DFT results

crystal & space group & case & theory & remark & result & experimental value \\
\hline
Ta$_2$MoReS$_8$ & Cm & 2D slab, 2-layer & vdW-DF & - & near-Fermi-level density of states (DOS, window half-width ≈ 0.2 eV) 0.342 states/eV per atom & - \\
RuNiSi$_4$ & P4/mmm & (101) surface plane, 12.7 Å thick layer & r2SCAN meta-GGA & doubtful: the cells may differ in a second way, such as a distortion that only some of them made, so their differences needn't come from the stated change & near-Fermi-level density of states (DOS, window half-width ≈ 0.2 eV) 0.292 states/eV per atom & - \\
PtPdGeSi & Pmc2$_1$ & - & DFT (PBEsol) & - & near-Fermi-level density of states (DOS, window half-width ≈ 0.2 eV) 0.244 states/eV per atom; VRH shear modulus G 65.01 GPa; E$_{VRH}$ 172.7 GPa; ν (Hill average) 0.328; longitudinal sound speed in the polycrystalline material 4.832 km/s; shear sound speed (polycrystalline) 2.445 km/s & - \\
B2 ZrRu & Pm$\bar{3}$m & (110) surface plane, 18.3 Å thick layer & DFT-LDA & - & near-Fermi-level density of states (DOS, window half-width ≈ 0.2 eV) 0.530 states/eV per atom & - \\
NbCu & P6$_3$/mmc & (11$\bar{2}$0) surface plane, 8.0 Å thick layer & RPBE & - & near-Fermi-level density of states (DOS, window half-width ≈ 0.2 eV) 0.741 states/eV per atom & - \\
indium & Fm$\bar{3}$m & - & DFT-LDA & - & near-Fermi-level density of states (DOS, window half-width ≈ 0.2 eV) 0.420 states/eV per atom; ⟨v$_F$⟩ 15.06 10⁵ m/s & - \\
NiAs-type titanium monosulfide & - & (10$\bar{1}$0) surface plane, 11.0 Å thick layer & DFT-LDA & - & near-Fermi-level density of states (DOS, window half-width ≈ 0.2 eV) 0.819 states/eV per atom & - \\
TaNb$_2$CN$_2$ & Immm & (010) surface plane, 4.4 Å thick layer & DFT-LDA & - & near-Fermi-level density of states (DOS, window half-width ≈ 0.2 eV) 0.480 states/eV per atom & - \\
RhCo & P63/mmc & (10-10) surface, 9.2 Å film & DFT (PBE) & - & near-Fermi-level density of states (DOS, window half-width ≈ 0.2 eV) 1.341 states/eV per atom; spin polarisation in the vicinity of the Fermi level -25.32 %; largest single-site spin moment (m$_{max}$) 1.911 μB & - \\
2H-tantalum disulfide & - & 2D slab, 3-layer & DFT-LDA & - & near-Fermi-level density of states (DOS, window half-width ≈ 0.2 eV) 0.720 states/eV per atom & - \\
VCo$_2$Sn & Fm$\bar{3}$m & - & DFT (PBEsol) & - & near-Fermi-level density of states (DOS, window half-width ≈ 0.2 eV) 1.000 states/eV per atom; ⟨v$_F$⟩ 1.612 10⁵ m/s; spin polarisation in the vicinity of the Fermi level 70.29 %; largest single-site spin moment (m$_{max}$) 1.039 μB & - \\
ScNbSi$_4$ & F222 & (110) surface plane, 6.4 Å thick layer & DFT (PBE) & - & near-Fermi-level density of states (DOS, window half-width ≈ 0.2 eV) 0.668 states/eV per atom & - \\
ReCoB & - & (100)-oriented slab, ~8 Å thick, outermost Co replaced by Au & DFT (PBE) & - & near-Fermi-level density of states (DOS, window half-width ≈ 0.2 eV) 0.653 states/eV per atom & - \\
Co2C & Pnnm & (001) surface, 4.2 Å film & DFT-LDA & - & near-Fermi-level density of states (DOS, window half-width ≈ 0.2 eV) 1.760 states/eV per atom & - \\
ordered Hf$_{0.5}$Zr$_{0.5}$ & P$\bar{6}$m2 & (11$\bar{2}$0) surface plane, 4.8 Å thick layer & DFT (PBEsol) & - & near-Fermi-level density of states (DOS, window half-width ≈ 0.2 eV) 1.270 states/eV per atom & - \\
Pd & Fm-3m & (001) surface, 13.8 Å film & DFT (PBE) & - & near-Fermi-level density of states (DOS, window half-width ≈ 0.2 eV) 2.264 states/eV per atom & - \\
ZrPt & - & (001)-oriented slab, slab thickness of about 8 Å & DFT (PBE) & - & near-Fermi-level density of states (DOS, window half-width ≈ 0.2 eV) 0.811 states/eV per atom & - \\
NbMoAs$_4$ & C2/m & (100) surface plane, 16.8 Å thick layer & r²SCAN+rVV10 & - & near-Fermi-level density of states (DOS, window half-width ≈ 0.2 eV) 0.447 states/eV per atom & - \\
CuAl & P4/mmm & - & revPBE & - & near-Fermi-level density of states (DOS, window half-width ≈ 0.2 eV) 0.347 states/eV per atom & - \\
VCo$_2$Al & Fm$\bar{3}$m & - & WC & - & near-Fermi-level density of states (DOS, window half-width ≈ 0.2 eV) 0.520 states/eV per atom; ⟨v$_F$⟩ 2.393 10⁵ m/s; spin polarisation in the vicinity of the Fermi level 84.91 %; largest single-site spin moment (m$_{max}$) 0.857 μB & ordered moment = 0.92 μB (for Co) \\
MoSiC2 & P63mc & - & DFT-LDA & - & near-Fermi-level density of states (DOS, window half-width ≈ 0.2 eV) 0.356 states/eV per atom & - \\
RuPdGe2 & P21 & (100) surface, 9.7 Å film & DFT (PBEsol) & - & near-Fermi-level density of states (DOS, window half-width ≈ 0.2 eV) 0.336 states/eV per atom & - \\
LiZn$_3$ & P6$_3$/mmc & (0001) surface plane, 4.3 Å thick layer & r2SCAN meta-GGA & - & near-Fermi-level density of states (DOS, window half-width ≈ 0.2 eV) 0.363 states/eV per atom & - \\
NiFe & P$\bar{6}$m2 & (11$\bar{2}$0) surface plane, 7.4 Å thick layer & DFT (PBEsol) & - & near-Fermi-level density of states (DOS, window half-width ≈ 0.2 eV) 1.037 states/eV per atom; spin polarisation in the vicinity of the Fermi level -73.59 %; largest single-site spin moment (m$_{max}$) 2.916 μB & - \\
ordered W$_{0.5}$Mo$_{0.5}$ & Cmmm & (010) surface plane, 6.7 Å thick layer & r²SCAN+rVV10 & - & near-Fermi-level density of states (DOS, window half-width ≈ 0.2 eV) 0.810 states/eV per atom & - \\
MnCoPd2 & Pmmm & (110) surface, 8.9 Å film & r2SCAN meta-GGA & - & near-Fermi-level density of states (DOS, window half-width ≈ 0.2 eV) 0.462 states/eV per atom; spin polarisation in the vicinity of the Fermi level -30.00 %; largest single-site spin moment (m$_{max}$) 4.228 μB & - \\
L10 PtFe & P4/mmm & - & DFT (PBEsol) & - & near-Fermi-level density of states (DOS, window half-width ≈ 0.2 eV) 0.642 states/eV per atom; ⟨v$_F$⟩ 5.167 10⁵ m/s; spin polarisation in the vicinity of the Fermi level -35.53 %; largest single-site spin moment (m$_{max}$) 2.838 μB & ordered moment = 2.8 μB (for Fe, by neutron diffraction, on a bulk sample) \\
TaVC2 & P4/mmm & (110) surface, 6.5 Å film & revPBE+SOC & - & near-Fermi-level density of states (DOS, window half-width ≈ 0.2 eV) 0.620 states/eV per atom & - \\
Li$_3$Cd & Fm$\bar{3}$m & (110) surface plane, 7.0 Å thick layer & DFT (PBEsol) & - & near-Fermi-level density of states (DOS, window half-width ≈ 0.2 eV) 0.582 states/eV per atom & - \\
ordered Hf$_{0.5}$Ti$_{0.5}$N & P4/nmm & - & SCAN & - & near-Fermi-level density of states (DOS, window half-width ≈ 0.2 eV) 0.381 states/eV per atom & - \\
Ni$_2$Cu$_3$ & - & (001)-oriented slab, ~13 Å slab cut parallel to {110} of the cubic parent structure, with Pt occupying the outermost Ni sites & PW91 & - & near-Fermi-level density of states (DOS, window half-width ≈ 0.2 eV) 0.879 states/eV per atom & - \\
cobalt & - & (111)-oriented slab, ~8 Å thick, outermost Co replaced by Pt & DFT (PBEsol) & - & near-Fermi-level density of states (DOS, window half-width ≈ 0.2 eV) 0.928 states/eV per atom; spin polarisation in the vicinity of the Fermi level -52.51 %; largest single-site spin moment (m$_{max}$) 1.742 μB & - \\